When K$_5$As$_2$ (No. 166) is calculated with r²SCAN+rVV10, the net spin moment is 0.00 Bohr magnetons per atom.
We ran r²SCAN0 on Cs$_3$LuCl$_6$ (No. 225) and found that its E$_f$ is -2.46 eV/atom.
We ran r²SCAN+U on Ag$_2$Mn$_3$O$_8$ (No. 12) and found that its E$_f$ is -1.30 eV/atom.
When MnScO3 (Cc) (start: HSE06) is calculated with spin-polarised G0W0 from HSE06, the energy of the lowest unoccupied d state relative to the CBM (G0W0 on HSE06) is 0.00 eV.
When Re$_4$Os$_5$Pd (No. 38) is calculated with DFT-r2SCAN, the volume per atom is 14.3 A^3/atom.
When LiFeS$_2$ (No. 1) is calculated with DFT-r2SCAN (remark: the magnetic order is undecided), the maximum on-site magnetic moment is 3.54 μ_B, the volume magnetization μ$_{0M}$ is 0.15 T and the FM stabilisation energy against the most favourable competing order is -395 meV per magnetic atom.
We ran DFT-PBE on VRe$_3$ (No. 223) and found that its E$_f$ is 0.01 eV/atom.
When γ-MgAgSb is calculated with r²SCAN+rVV10, the E$_f$ is -0.25 eV/atom.
When Fe$_2$Ga$_9$ (No. 139) is calculated with DFT-r2SCAN, the volume per atom is 16.8 A^3/atom.
When Cs$_2$KAlF$_6$ (No. 166) is calculated with DFT-r2SCAN, the volume per atom is 18.6 A^3/atom.
When Ni$_2$P (No. 225) is calculated with DFT-PBE, the volume per atom is 12.1 A^3/atom. Experimentally, Ni2P (P-62m) has a volume of 11.17 Å³/atom (diffraction).
We ran DD-r²SCANH with spin-orbit coupling on LiBa$_2$B$_5$O$_{10}$ (No. 11) and found that its calculated band gap is 8.60 eV.
When LaEr3CO4 (Cmc21) is calculated with DFT-PBE, the volume per atom is 15.0 A^3/atom.
When C15 ScNi$_2$ is calculated with DFT-PBE, the modulus of rigidity (G) is 62.4 GPa and the elastic modulus is 163 GPa.
We ran DFT-r2SCAN on FeSbO3 (Ima2) and found that its maximum on-site magnetic moment is 3.72 μ_B, its volume magnetization μ$_{0M}$ is 0.00 T and its FM stabilisation energy against the most favourable competing order is -189 meV per magnetic atom.
We ran DFT-PBE on BaLa$_3$O$_4$N (No. 36) and found that its mass per unit volume is 6.22 g/cm³, its decomposition energy (negative if stable) is 18 meV per atom and its cohesive energy is 6.32 eV/atom.